crystal  space group  case  functional  remark  result  measured
alpha-nickel monosulfide  P6_3/mmc  ε_[1-100] = -2.4%, uniaxial  DFT-r2SCAN  doubtful  average vF 3.209 10⁵ m/s  -
B2 cobalt aluminide  Pm-3m  -  DFT-PBEsol  -  density of states within about 0.2 eV of the Fermi energy 0.402 states/eV per atom; unscreened plasma energy averaged over polarisation directions 4.015 eV; orientationally averaged ρλ figure of merit 17.12 10⁻¹⁶ Ω m²  -
tetragonal YRh2Si2  I4/mmm  -  DFT-PBEsol  -  intrinsic resistivity at 300 K 17.3 uOhm cm  -
tetragonal ordered AlP0.5Sb0.5  P-4m2  ε_[001] = +1.5%, uniaxial  DFT (LDA)  -  volume per atom 24.3 Å^3/atom  -
Rb2PtC2  P-3m1  -  GW (G0W0 from PBE)  -  theoretical band-gap energy 1.50 eV  -
rock-salt lithium chloride  -  pressure: 2.5 GPa  DFT-PBE  -  theoretical band-gap energy 6.66 eV  LiCl (Fm-3m) at ambient pressure: band gap = 9.4 eV
InAlSb2  P-4m2  -2.25% biaxial strain in the (001) plane, other dimensions held  DFT-PBEsol  -  theoretical minimum direct band gap 0.747 eV  -
rhombohedral perovskite potassium niobium oxide  -  (0001) in-plane biaxial strain of -2.25%, no out-of-plane cell relaxation  LAK  -  electron band mass 0.86 m_0  -
hexagonal TaWC2  P-6m2  -  SevenNet-l3i5 (machine-learned potential)  -  volume per atom 11.0 Å^3/atom  -
Ga2ScN3  I-4m2  -  DFT-PBEsol  -  electron band mass 0.25 m_0  -
B2 ruthenium aluminide  -  -  PET-OMAD-S (machine-learned potential)  -  bulk modulus K 205 GPa  bulk modulus = 208 GPa
defect chalcopyrite cadmium gallium selenide  I-4  same cell size and shape as CdAl2Se4  DFT-PBEsol  -  hole effective mass (harmonic mean over directions) 0.274 m_0  -
rhombohedral aluminium carbide  R-3m  pressure: 5 GPa  DFT-PBEsol  -  volume per atom 11.2 Å^3/atom  Al4C3 (R-3m) at ambient pressure: volume = 11.42 Å³/atom (diffraction)
infinite-layer CaCuO2  -  (100) plane strained biaxially by -1%  PBE+D3(BJ)  -  theoretical band-gap energy 0.00 eV  unstrained CaCuO2 (P4/mmm): band gap = 1.5 eV
Mo  Im-3m  at 5 GPa  PW91+SOC  -  theoretical band-gap energy 0.00 eV  Mo (Im-3m) at ambient pressure: band gap = 0 eV (a metal, no gap)
hcp magnesium metal  -  -  DFT-PBEsol  -  density of states within about 0.2 eV of the Fermi energy 0.376 states/eV per atom; average vF 9.939 10⁵ m/s; polycrystalline shear modulus in the Voigt-Reuss-Hill approximation 20.06 GPa; aggregate Young's modulus Y (VRH) 51.17 GPa; C11 65.70 GPa; C12 27.30 GPa  shear modulus = 17 GPa (hcp), Young's modulus = 44.7 GPa (isotropic), C11 = 59.7 GPa (experimental value quoted from the AIP Handbook), C12 = 24.9 GPa (single crystal)
tetragonal InGa2P3  I-4m2  -  DFT-PBEsol  -  electron band mass 0.10 m_0  -
niccolite (nickel arsenide)  -  (0001) plane strained biaxially by +2%  DFT-PBEsol  -  unit cell dimension a 3.672 angstrom; length of lattice vector c 4.854 angstrom; volumetric mass density 7.827 g/cm^3; average nearest-neighbor distance 2.435 angstrom; shortest Ni–neighbor distance in the first coordination shell 2.427 angstrom; maximum first-shell bond length around nickel 2.443 angstrom  unstrained NiAs (P63/mmc): density = 7.78 g/cm³; unstrained NiAs (niccolite, P63/mmc): a = 3.618, c = 5.034 Å (298 K, X-ray diffraction)
CuAu-I-type GaAs0.5Sb0.5  -  -  DFT-PBEsol  -  bulk modulus K 59 GPa  -
hexagonal strontium digallide (SrGa2)  P6/mmm  -  PET-OMAD-S (machine-learned potential)  -  bulk modulus K 40 GPa  -
zinc-blende ZnS  F-43m  (001) in-plane biaxial strain of +1.6%, no out-of-plane cell relaxation  rev-vdW-DF2  -  electron band mass 0.16 m_0  unstrained ZnS (zincblende, F-43m): electron mass = 0.34 m_e (average mass at zone centre)
PbHgO2  R-3m  -  SevenNet-l3i5 (machine-learned potential)  without LO-TO splitting  highest-frequency Γ mode without LO–TO splitting 589 cm^-1  -
cubic Ga3BP4  P-43m  -  DFT-PBEsol  -  volume per atom 17.7 Å^3/atom  -
tetragonal Ca2ZnN2  I4/mmm  -  DFT-PBEsol  -  unit cell dimension a 3.550 angstrom; length of lattice vector c 12.46 angstrom; volumetric mass density 3.670 g/cm^3; average nearest-neighbor distance 2.044 angstrom; average distance from Ca to its 5 nearest neighbors 2.490 angstrom  a = 3.583, c = 12.658 Å (powder X-ray diffraction)